Simulation summary

A neutral Mn-on-Te antisite (7-fold site) in K6MnTe4 (space group P63mc) (44-atom cell) was studied in SCAN0 (remark: doubtful), where its calculated widest band gap in the vicinity of the Fermi level equals 1.074 eV and its net μ_spin per cell equals 25 Bohr magnetons.
Within HSE06, the neutral point defect Al(Nb) in tetragonal Al9NbTa2 (space group I4/mmm) (supercell size: 48 atoms) is found to have a density of states N(E) averaged over approximately EF ± 0.4 eV of 0.198 states/eV per atom.
Within r2SCAN, monoclinic YHOSe(100) (space group P21/m) (10.3 Å thick) is found to have an IP of 5.50 eV.
Within r2SCAN, the neutral point defect V(Ni) (12-fold site) in orthorhombic Ni2Si (space group Pmmn) (silicon-rich, 36 atoms/cell) is found to have a defect formation enthalpy ΔHf of 0.24 eV.
tetragonal NiNb8(100) (space group I4/mmm) (19.1 Å thick) was studied in PBEsol, where its surface energy equals 2.78 J m⁻².
The point defect Ta(W) in trigonal WNb5C3 (space group P3m1) (1 of 4 replaced) was studied in HSE06, where its substitutional energy equals -1.05 eV.
tetragonal BiLu2O2(101) (space group I4/mmm) (3.6 Å thick) was studied in HSE06, where its density of states N(E) averaged over approximately EF ± 0.2 eV equals 0.287 states/eV per atom.
Within r2SCAN, the point defect Au(Pt) in cubic GaPtGe (space group F-43m) (1 of 8 replaced) is found to have a unit-cell parameter a of 5.986 Å, an average distance from the impurity site to the 8 nearest atoms of 2.657 Å and a per-atom volume change ΔV/V0 of 0.876 %.
The neutral point defect V(Hf) (site 2 of 5) in triclinic Hf8C3N3 (space group P-1) (supercell size: 28 atoms) was studied in r2SCAN, where its average outward breathing displacement of the defect's nearest neighbours equals 0.101 Å and its largest displacement of a host atom equals 0.142 Å.
Within HSE06, an ultrathin sheet of Zr2Hf3Se10 is found to have an IP of 6.20 eV.
tetragonal Cr2La2CSi2(100) (space group I4/mmm) (7.9 Å thick) was studied in r2SCAN, where its net magnetic moment μ equals 0.58 Bohr magnetons per atom.
Within EAM (force field), monoclinic NiCu5Pt2Fe2 (space group Pm) is found to have a GH of 42.56 GPa, a Young's modulus E in the Hill approximation of 116.4 GPa, a maximum zone-centre vibrational frequency of the computational cell of 270.6 1/cm, a ΔE_mix vs. R3m FePtNi3 and R3m FePtCu3 of 5.921 meV/atom, a ν (Hill average) of 0.368 and an isotropic aggregate VP of 4.115 km/s.
The neutral point defect V(Sc) in tetragonal ZnPt2Sc (space group P4/mmm) (32-site supercell, all Δμ = 0 relative to the elemental phases) was studied in r2SCAN, where its defect formation enthalpy ΔHf equals 4.19 eV.
Experimentally, Er (P63/mmc) has a saturation moment per atom of 9.1 μB (low-temperature saturation magnetization). hcp Er was studied in PBEsol+SOC, where its net magnetic moment μ equals 2.19 Bohr magnetons per atom.
A neutral Ni-on-Al antisite (12-fold site) in TiNiAl2 (space group P3m1) (36-atom cell) was studied in HSE06, where its density of states N(E) averaged over approximately EF ± 0.4 eV equals 0.394 states/eV per atom.
A neutral Pt vacancy (site 4 of 5) in WRhPt14 (space group P4/mmm) (32-atom cell) was studied in r2SCAN, where its density of states N(E) averaged over approximately EF ± 0.4 eV equals 1.080 states/eV per atom.